Volume, by material and method

BaZn2As2 (Pnma)
- calculated, PET-OMAD-S+D3(BJ) (machine-learned potential): 21.54 Å³/atom
- calculated, PET-OMat-S (machine-learned potential): 23.96 Å³/atom
- calculated, DFT (LDA): 21.71 Å³/atom
- calculated, HSE06+D3: 22.06 Å³/atom
- experiment: 23.19 Å³/atom (diffraction)

CsV2O5 (P21/c)
- calculated, r2SCAN+U: 17.26 Å³/atom
- experiment: 16.89 Å³/atom (diffraction)

Ru3Sn7 (Im-3m)
- calculated, hybrid DFT (HSE06): 20.29 Å³/atom
- calculated, PBE0: 20.37 Å³/atom
- calculated, DFT (r2SCAN): 20.75 Å³/atom
- calculated, SCAN: 20.45 Å³/atom
- calculated, DFT-PBE: 21.25 Å³/atom
- experiment: 20.46 Å³/atom (293 K, diffraction)

NbOCl3 (P42/mnm)
- calculated, r2SCAN+rVV10: 22.54 Å³/atom
- calculated, rev-vdW-DF2: 22.67 Å³/atom
- calculated, PET-OMAD-S+D3(BJ) (machine-learned potential): 21.45 Å³/atom
- calculated, r2SCAN+D3(BJ): 22.61 Å³/atom
- calculated, DFT (LDA): 20.68 Å³/atom
- experiment: 23.40 Å³/atom (diffraction)

C14H18Br2N2Pd (P-1)
- calculated, rVV10: 10.07 Å³/atom
- calculated, r2SCAN+rVV10: 9.95 Å³/atom
- calculated, r2SCAN+D3(BJ): 10.05 Å³/atom
- experiment: 10.39 Å³/atom (100 K, diffraction)

sofiite (Zn2(SeO3)Cl2)
- calculated, r2SCAN+D4: 18.25 Å³/atom
- calculated, r2SCAN+rVV10: 18.04 Å³/atom
- experiment: 18.69 Å³/atom (diffraction)

CaBeB2O5 (P21/c)
- calculated, DFT (r2SCAN): 9.09 Å³/atom
- experiment: 9.16 Å³/atom (diffraction)

BaZnF4 (Cmc21)
- calculated, DFT (r2SCAN): 14.82 Å³/atom
- calculated, PBE0: 15.2 Å³/atom
- calculated, hybrid DFT (HSE06): 15.23 Å³/atom
- calculated, MACE-MPA-0 (machine-learned potential): 15.97 Å³/atom
- calculated, DFT (LDA): 13.89 Å³/atom
- experiment: 14.83 Å³/atom (150 K, diffraction)
- experiment: 14.79 Å³/atom (10 K, diffraction)
- experiment: 14.85 Å³/atom (295 K, diffraction)